Formula; Space group; System; observed; Functional; Remark; Electron affinity χ [eV]
InGaSe2; P3m1; sheet, 1 layer; -; r2SCAN+D3(BJ); doubtful; 4.09
rhombohedral AlGaNAs; R3m; (11-20) slab, slab thickness = 3.5 Å; -; PW91; -; 3.33
HfSeS; Cm; sheet, 1 layer; -; DFT-LDA; -; 5.30
3C-SiC; F-43m; (110) slab, 10.9 Å slab, dangling bonds saturated with H; -; DFT (PBE); -; 3.26
monoclinic ZrHfS3Se; Pm; nanosheet, 2 ML; -; PBE+D3(BJ); -; 5.25
β-Sn3N4; -; (0001) slab, slab thickness = 8.6 Å; -; DFT (r2SCAN); -; 5.60
rhombohedral BiNbLi2O6; R-3; (11-20) slab, slab thickness = 5.3 Å; -; HSE06@PBE; -; 5.48
cubic ZnLiP; F-43m; (110) slab, slab thickness = 18.3 Å; -; DFT (PBE); -; 2.92
gamma-GaSe; R3m; nanosheet, layer number N = 1; GaSe (phase not stated): electron affinity = 3.35 eV; rev-vdW-DF2; -; 4.03
CuInO2; P3m1; (11-20) surface, 7.0 Å film; -; DFT (PBEsol); -; 4.66
SnSi3C4; P3m1; (11-20) surface, 8.0 Å film; -; DFT-LDA; -; 4.87
Ga4AlAs5; Cm; (11-20) surface, 6.0 Å film; -; DFT (PBEsol); -; 4.91
monoclinic Sb2SSeTe; Pm; nanosheet, layer number N = 1; -; r2SCAN+D3(BJ); doubtful; 4.31
tetragonal LiSbTe2; P-421m; (100) slab, slab thickness = 14.6 Å; -; hybrid DFT (HSE06); -; 4.29
orthorhombic Sc2YN3; Immm; (010) slab, slab thickness = 4.7 Å; -; hybrid DFT (HSE06); -; 2.06
rock-salt CaTe; -; (001) slab, slab thickness = 18.9 Å; CaTe (Fm-3m): electron affinity = 3.53 eV (temperature dependence of conductivity and thermionic emission); PBEsol+D3(BJ); -; 3.14